DFT results

compound, symmetry, case, measured, theory, theoretical energy gap [eV]
ZrAuIn, "F-43m, No. 216", "biaxial ε_∥ = -0.75%, (111) plane", -, GLLB-SC, 0.52
Zn5In2S8, "I-4m2, No. 119", -, Zn5In2S8 (hexagonal): band gap 2.84 eV, LDA, 1.26
Ca3ZnO4, I4/mmm, -, -, HSE06, 4.21
SrSi2 (strontium disilicide), "P6_3/mmc, No. 194", -, "SrSi2 (P4332): band gap 0.04 eV (polycrystal, electrical transport)", WC, 0.00